tetragonal KN3 (I4/mcm)
functional: HSE06
calculated E_gap: 5.52 eV

Ti2GeC MAX phase
functional: revTPSS
speed of sound for longitudinal waves: 7.54 km/s
transverse elastic wave velocity: 4.54 km/s
θD: 633 K
expt.: Debye temperature 728 K (211 MAX phase, from elastic constants)

cubic Na2MoO4
functional: vdW-DF2
length of lattice vector a: 9.229 Å
expt.: a = 9.108 Å (298 K)

Lu5Sn3 (P6_3/mcm)
functional: PET-OMATPES (a learned potential that was trained on r²SCAN), at its own relaxed structure and not DFT's
E_f: -0.77 eV/atom

ZnSe
functional: optB88-vdW
E_f: -0.72 eV/atom
expt.: formation enthalpy -168 kJ/mol (cubic)

Rb2Cu2TiS4 (P4_2/mcm)
functional: PBE0
volume: 23.6 Å³ per atom
expt.: volume 22.95 Å³/atom (153 K, diffraction)

beta-pyrochlore KOs2O6
functional: PBE+D3
spin moment at the Os site: 0.00 Bohr magnetons

CuN3 (I41/a), on the r2SCAN structure
functional: HISS
calculated smallest direct gap: 2.80 eV
expt.: band gap 4.17 eV

ε-Cu3Sn (Cmcm)
functional: PBE
E_f: 0.01 eV/atom
expt.: Cu3Sn (ε): formation enthalpy -30 kJ/mol

EuIr2Si2 (I4/mmm)
functional: revPBE+D3
speed of sound for longitudinal waves: 5.14 km/s
transverse elastic wave velocity: 3.07 km/s
θD: 397 K
expt.: Debye temperature 270 K (single crystal, calorimetric, low-temperature specific heat)

tetragonal BiOCl, on the r2SCAN+rVV10 structure
functional: mTASK
calculated E_gap: 4.05 eV
expt.: band gap 3.3 eV

CdCl2 (R-3m)
functional: PBEsol
calculated E_gap: 3.62 eV
expt.: band gap 6.4 eV (single crystal, near-normal-incidence reflectance)